Calculations on HfSnO4 (P2/c, monoclinic) with PBEsol yield a volume of 13.8 Å³ per atom. With GFN1-xTB (tight binding), we obtain for rock-salt InP (Fm-3m) (-1% biaxial strain in the (110) plane) a volume of 19.8 Å³ per atom. In the lab, unstrained InP (F-43m) shows a volume of 25.27 Å³/atom (diffraction). Calculations on 1T-HfSe2 (P-3m1) with optB86b-vdW yield a volume of 24.9 Å³ per atom. Calculations on ordered AgBTe0.5SSe0.5 (C2, monoclinic) ((001) biaxial strain, ε = +3.6%) with PBEsol yield a volume of 18.5 Å³ per atom. Calculations on GaMoO4F (P4/nmm) with PET-OMat-S (machine-learned potential) yield a volume of 13.6 Å³ per atom. With rVV10, we obtain for AlAsSiSe (P3m1, trigonal) a volume of 24.6 Å³ per atom. Calculations on ringwoodite (Mg2SiO4) with PBEsol yield a volume of 9.4 Å³ per atom. Experimentally, Mg2SiO4 (Fd-3m) has a volume of 9.36 Å³/atom (diffraction). Calculations on YScCTe (P-6m2, hexagonal) with LDA yield a volume of 19.0 Å³ per atom. With PBEsol, we obtain for ordered Mg0.75Hg0.25O (P3m1, trigonal) a volume of 13.1 Å³ per atom. Calculations on Cd2SeTe (R3m) with PBEsol yield a volume of 31.2 Å³ per atom. Calculations on ordered Sc0.25Ga0.5Al0.25N (Amm2, orthorhombic) with MACE-MPA-0 (machine-learned potential) yield a volume of 12.1 Å³ per atom. Calculations on ZnS (R3m, rhombohedral) with LDA yield a volume of 18.6 Å³ per atom. Measurements on ZnS (8-layer polytype, P63mc) find a volume of 19.71 Å³/atom (diffraction). With HSE06, we obtain for BaPdGe3 (I4mm, tetragonal) (at 2 GPa) a volume of 21.1 Å³ per atom. Calculations on ordered Ga0.2Al0.8P (I-4m2, tetragonal) with LDA yield a volume of 20.1 Å³ per atom. With r²SCAN, we obtain for HfAl2 (P6/mmm, hexagonal) a volume of 17.4 Å³ per atom. Calculations on BaSrZnMoO6 (F-43m, cubic) with SevenNet-0 (machine-learned potential) yield a volume of 13.5 Å³ per atom. Calculations on TiTa2W (P4/mmm, tetragonal) with PBEsol yield a volume of 16.8 Å³ per atom. Calculations on Ta3Pd2 (I4/mmm, tetragonal) with HSE06 yield a volume of 16.7 Å³ per atom. Calculations on ordered In0.2Al0.8P (R3m, rhombohedral) with MS0 yield a volume of 21.6 Å³ per atom. Calculations on VAl3 (Pm-3m, cubic) (at 12 GPa) with HSE06 yield a volume of 13.4 Å³ per atom. Calculations on ordered Tl2Sb0.5As0.5Bi (I-4, tetragonal) with WC yield a volume of 37.4 Å³ per atom. Calculations on ordered Cd0.5Hg0.25Zn0.25Se0.75S0.25 (Pmm2, orthorhombic) with BEEF-vdW yield a volume of 28.0 Å³ per atom. Calculations on HfGaZn (Imma, orthorhombic) with HSE06 yield a volume of 16.6 Å³ per atom. Calculations on rock-salt SnTe (Fm-3m) (+2% uniaxial strain along [110]) with PBEsol yield a volume of 31.1 Å³ per atom. In experiments on unstrained SnTe (Fm-3m), the volume is 31.11 Å³/atom (diffraction). With GAM, we obtain for Al6ZrSn (Amm2) a volume of 17.3 Å³ per atom. With r2SCAN+SOC, we obtain for Ag2Pt5 (I4/mmm, tetragonal) a volume of 15.8 Å³ per atom. With LDA, we obtain for GeAs (C2/m, monoclinic) a volume of 22.6 Å³ per atom. Calculations on Al2Tl2SSe3 (P3m1) (-1% biaxial strain in the (0001) plane) with PBEsol yield a volume of 22.1 Å³ per atom. Calculations on Co3IrGeSi3 (R3, rhombohedral) with PBEsol yield a volume of 11.6 Å³ per atom. Calculations on ordered In0.5Al0.5P0.25Sb0.75 (R3m, rhombohedral) with r²SCAN yield a volume of 29.8 Å³ per atom. Calculations on La2SeF2Cl2 (R-3m, rhombohedral) (+1.2% axial strain in the [1-100] direction) with rVV10 yield a volume of 22.9 Å³ per atom. With GFN1-xTB (tight binding), we obtain for B2PAs (P-4m2, tetragonal) ((100) biaxial strain, ε = -1.5%) a volume of 12.2 Å³ per atom.